Simulation summary

Sr2AgAuBi2 in P-4m2 by DFT (LDA) => theoretical band gap 0.00 eV
α-lithium nitride by DFT-HSE06 => mean atomic volume 10.8 A^3/atom [expt.: volume = 11.36 Å³/atom (diffraction)]
FeAl4 in No. 87 by DFT (LDA) => mean atomic volume 13.4 A^3/atom
wakefieldite (yttrium orthovanadate) by DD-r²SCANH => theoretical minimum direct band gap 5.338 eV [expt.: band gap = 3.8 eV]
SrNiCuAu in No. 6, +0.5% biaxial strain in the (100) plane by DFT (LDA) => density of electronic states g(E) within roughly 0.2 eV on either side of the Fermi level 0.449 states/eV per atom, strain energy per atom 0.413 meV per atom, average of the two in-plane principal stresses (tension taken as positive) 0.634 GPa
orthorhombic Ag3Sn, +4.5% shear strain between [010] and [001] by DFT-r2SCAN => mean nearest-neighbor separation 2.912 angstrom, shortest Ag–neighbor distance in the first coordination shell 2.899 angstrom, longest Ag–neighbour distance in the first coordination sphere 3.121 angstrom
IrRuZnGa in F-43m by DFT-PBEsol => min. optical phonon freq. at Γ (imag. as negative) 135.3 1/cm
HfZr2Pt4Bi4 in No. 121, +2.25% shear strain between [100] and [001] by DFT-PBEsol (remark: doubtful: the gap is so narrow that the bands may be crossed or inverted) => theoretical band gap 0.14 eV
KBiHfTiO6 in No. 216 by DFT-r2SCAN => mean atomic volume 12.8 A^3/atom
HfIrCuIn in F-43m by PET-OMat-S (machine-learned potential) => mean atomic volume 17.0 A^3/atom
Ga6Al2Se5S3 in No. 156 by rev-vdW-DF2 => me* 0.64 m_0
RbAuF6 in No. 148, +1% biaxial strain in the (0001) plane, other dimensions held by DFT-r2SCAN => theoretical minimum direct band gap 2.693 eV
ScRuSn5 in No. 123 by DFT-HSE06 => heat of formation -0.18 eV atom⁻¹
silicon phosphide (SiP) in No. 160 by r²SCAN+D3(BJ) => incompressibility 44 GPa
PdNiF6 in No. 148, spins parallel by DFT-PBEsol => mean atomic volume 11.6 A^3/atom
Zr4W in No. 87 by DFT-r2SCAN => theoretical density 8.425 g/cc, mean nearest-neighbor separation 2.856 angstrom, a-axis lattice constant 7.928 angstrom, unit cell dimension c 3.442 angstrom, average Zr-site bond length (14 nearest neighbors) 3.267 angstrom